Simulation summary

At the PET-OMat-S (machine-learned potential) level, GaCuY$_{2}$ [Fm-3m, #225] (remark: without LO-TO splitting) shows a highest zone-center phonon frequency of 154 cm⁻¹.

At the r2SCAN level, CuAgCaSi$_{2}$ [I-4m2, #119] (remark: without LO-TO splitting) shows a highest zone-center phonon frequency of 437 cm⁻¹.

According to PET-OMat-S (machine-learned potential), MgBa$_{4}$Te$_{5}$ [I4/mmm, #139] (remark: without LO-TO splitting) has a highest zone-center phonon frequency of 185 cm⁻¹.

According to PET-OMAD-S (machine-learned potential), TiV$_{2}$SiC$_{4}$ [P3m1, #156] (keeping the Ta$_{2}$TiSiC$_{4}$ lattice) (remark: without LO-TO splitting) has a highest zone-center phonon frequency of 637 cm⁻¹.

At the r2SCAN level, Ge$_{2}$Si$_{2}$C [R3m, #160] (remark: without LO-TO splitting) shows a highest zone-center phonon frequency of 780 cm⁻¹.

At the PBEsol level, Mg$_{3}$BN$_{3}$ (magnesium boronitride) [P4/mmm, #123] (remark: without LO-TO splitting) shows a highest zone-center phonon frequency of 1741 cm⁻¹.

According to PET-MAD-S 1.6 (machine-learned potential), TlLi$_{2}$PO$_{4}$ [I-42m, #121] ([100] axis strained by -1.5%, remaining dimensions unchanged) (remark: without LO-TO splitting) has a highest zone-center phonon frequency of 973 cm⁻¹.

At the r2SCAN+D4 level, 2H-SiC [P63mc] (+4.5% shear strain between [1-100] and [11-20]) (remark: without LO-TO splitting) shows a highest zone-center phonon frequency of 853 cm⁻¹. Experiment gives unstrained SiC (3-layer polytype, F-43m) a highest zone-centre phonon of 795 cm⁻¹ (Raman).

According to HSE06, V$_{2}$WC$_{2}$Si [P6$_{3}$/mmc, #194] (remark: without LO-TO splitting) has a highest zone-center phonon frequency of 700 cm⁻¹.

At the HSE06 level, In$_{2}$Ni$_{3}$Ge [P6/mmm, #191] (remark: without LO-TO splitting) shows a highest zone-center phonon frequency of 308 cm⁻¹.

According to WC, MgRhNiIn [F-43m] (remark: without LO-TO splitting) has a highest zone-center phonon frequency of 293 cm⁻¹.

At the PBEsol level, Li$_{2}$O (lithia) [P4$_{2}$/mnm, #136] (-3.6% (110) biaxial strain) (remark: without LO-TO splitting) shows a highest zone-center phonon frequency of 771 cm⁻¹. When unstrained Li2O (antifluorite, Fm-3m) is measured, the highest zone-centre phonon is 520 cm⁻¹ (powder, Raman spectroscopy).

At the PBEsol level, Cu$_{2}$Cd$_{2}$Ca$_{3}$As$_{4}$ [P-3m1, #164] ((11-20) plane strained biaxially by -2.25%, remaining dimensions unchanged) (remark: without LO-TO splitting) shows a highest zone-center phonon frequency of 246 cm⁻¹.

At the HSE06 level, Ti3AuAl2 [P4/mmm] (remark: without LO-TO splitting) shows a highest zone-center phonon frequency of 313 cm⁻¹.

According to HSE06, ZnTeO$_{4}$ [P2/c, #13] (remark: without LO-TO splitting) has a highest zone-center phonon frequency of 813 cm⁻¹.

At the PET-MAD-S 1.6 (machine-learned potential) level, BiIn$_{2}$RbI$_{6}$ [R3, #146] (remark: without LO-TO splitting) shows a highest zone-center phonon frequency of 104 cm⁻¹.

At the PET-OMAD-S (machine-learned potential) level, MgSiO$_{3}$ (magnesium metasilicate) [R32, #155] (remark: without LO-TO splitting) shows a highest zone-center phonon frequency of 815 cm⁻¹. As measured, MgSiO3 (R-3) has a highest zone-centre phonon of 802 cm⁻¹ (powder, 293 K, Raman spectroscopy).

At the r2SCAN level, ordered Cd$_{0.4}$Hg$_{0.4}$Zn$_{0.2}$S [Cm, #8] (remark: without LO-TO splitting) shows a highest zone-center phonon frequency of 308 cm⁻¹.

At the HSE06 level, GaCd$_{2}$LiS$_{4}$ [I-42m, #121] (+1.5% (001) biaxial strain) (remark: without LO-TO splitting) shows a highest zone-center phonon frequency of 340 cm⁻¹.

At the HSE06 level, Mg3Ga [Pm-3m] (remark: without LO-TO splitting) shows a highest zone-center phonon frequency of 269 cm⁻¹.

According to PBEsol, MoIrPt [I4mm] (remark: without LO-TO splitting) has a highest zone-center phonon frequency of 241 cm⁻¹.

According to HSE12, Co$_{2}$LaGe$_{2}$ [I4/mmm, #139] (remark: without LO-TO splitting) has a highest zone-center phonon frequency of 297 cm⁻¹.

According to PBEsol, ZnCuYLa [F-43m, #216] (remark: without LO-TO splitting) has a highest zone-center phonon frequency of 136 cm⁻¹.

According to PBEsol, AlCdSiN$_{3}$ [P2$_{1}$, #4] (+1.5% (100) biaxial strain) (remark: without LO-TO splitting) has a highest zone-center phonon frequency of 872 cm⁻¹.

At the HSE06 level, In$_{2}$AgAuO$_{4}$ [P-6m2, #187] (at p = 4 GPa) (remark: without LO-TO splitting) shows a highest zone-center phonon frequency of 694 cm⁻¹.

At the MACE-MPA-0 (machine-learned potential) level, Ti3Pd5 [P4/mmm] (+1.5% biaxial strain in the (001) plane) (remark: without LO-TO splitting) shows a highest zone-center phonon frequency of 224 cm⁻¹.

According to PBEsol, ZnV2O6 [C2] (+1.8% shear strain between [010] and [001]) (remark: without LO-TO splitting) has a highest zone-center phonon frequency of 985 cm⁻¹. In the lab, unstrained ZnV2O6 (C2/m) shows a highest zone-centre phonon of 914 cm⁻¹ (powder, Raman).

At the SevenNet-l3i5 (machine-learned potential) level, HfLiNO [Pmmn, #59] (remark: without LO-TO splitting) shows a highest zone-center phonon frequency of 564 cm⁻¹.

At the r2SCAN level, ZnSe (zinc(II) selenide) [R3m, #160] (remark: without LO-TO splitting) shows a highest zone-center phonon frequency of 241 cm⁻¹. Experimentally, ZnSe (zinc blende, F-43m) has a highest zone-centre phonon of 205 cm⁻¹ (powder, 300 K, Raman scattering).

At the r2SCAN level, La3CuSnSe7 [P63] (-4.5% uniaxial strain along [11-20], other dimensions held) (remark: without LO-TO splitting) shows a highest zone-center phonon frequency of 265 cm⁻¹.

At the r2SCAN level, Sn$_{2}$Ni [R-3m, #166] (keeping the AuSn$_{2}$ lattice) (remark: without LO-TO splitting) shows a highest zone-center phonon frequency of 90 cm⁻¹.

At the MACE-MPA-0 (machine-learned potential) level, InScS$_{2}$ [R-3m, #166] (remark: without LO-TO splitting) shows a highest zone-center phonon frequency of 330 cm⁻¹.